First-principles data

Rb3SeS2 (P-62m) | r2SCAN+rVV10 | volume per atom 35.3 Å³/atom
SrCaPd2H4 (P4/mmm) | DFT (r2SCAN) | volume per atom 12.8 Å³/atom
Li2CdZnP2 (R3m) | DFT (r2SCAN) | volume per atom 17.2 Å³/atom
VAlB4 (Pmmm) | DFT (r2SCAN) | volume per atom 8.1 Å³/atom
Zn2GaTe3I (Cm) | DFT (r2SCAN) | volume per atom 31.6 Å³/atom
Mg3P2 (P-3m1) | DFT (r2SCAN) | volume per atom 19.4 Å³/atom [experiment: Mg3P2 (Pn-3m): volume = 20.75 Å³/atom (diffraction)]
Rb4GeSi2Te6 (P1) | DFT (r2SCAN) | volume per atom 39.7 Å³/atom
LiZr2RhIn2 (P4/mmm) | DFT (PBEsol) | volume per atom 18.7 Å³/atom
Cs2SbI2Cl3 (Cm) | DFT (r2SCAN) | volume per atom 43.9 Å³/atom
MoS2 (P63/mmc) | HSE06+D3 | volume per atom 16.6 Å³/atom [experiment: volume = 17.73 Å³/atom (diffraction)]
BiPO4 (I41/amd) | DFT (r2SCAN) | volume per atom 13.1 Å³/atom [experiment: BiPO4 (P21/m): volume = 13.44 Å³/atom (diffraction)]
Fe3ZnN (R-3m) | DFT (r2SCAN) | volume per atom 11.1 Å³/atom
Li2AuGe (F-43m) | DFT (r2SCAN) | volume per atom 14.7 Å³/atom [experiment: volume = 14.68 Å³/atom (diffraction)]
Ba2CuSi (P63/mmc) | DFT (r2SCAN) | volume per atom 37.3 Å³/atom
Hg2SiTe4 (I-4) | r2SCAN+rVV10 | volume per atom 32.0 Å³/atom
ScAl3O3N2 (R3m) | DFT (r2SCAN) | volume per atom 10.4 Å³/atom
NbAs (I41md) | DFT (r2SCAN) | volume per atom 17.6 Å³/atom [experiment: volume = 17.39 Å³/atom (diffraction)]
vulcanite CuTe (Pmmn) | DFT (r2SCAN) | volume per atom 24.1 Å³/atom [experiment: volume = 22.45 Å³/atom (diffraction)]
K2Mo3As3 (P-6m2) | r2SCAN+rVV10 | volume per atom 24.4 Å³/atom
VReO6 (Pm) | DFT (r2SCAN) | volume per atom 12.9 Å³/atom
Zr6FeBi2 (P-62m) | DFT (PBEsol) | volume per atom 21.4 Å³/atom
TlBO2 (P21) | r2SCAN+rVV10 | volume per atom 16.2 Å³/atom [experiment: TlBO2 (P41): volume = 15.91 Å³/atom (diffraction)]
KCu2NbS4 (Ama2) | r2SCAN+rVV10 | volume per atom 22.8 Å³/atom
CsKI2F4 (C2/m) | r2SCAN+rVV10 | volume per atom 25.2 Å³/atom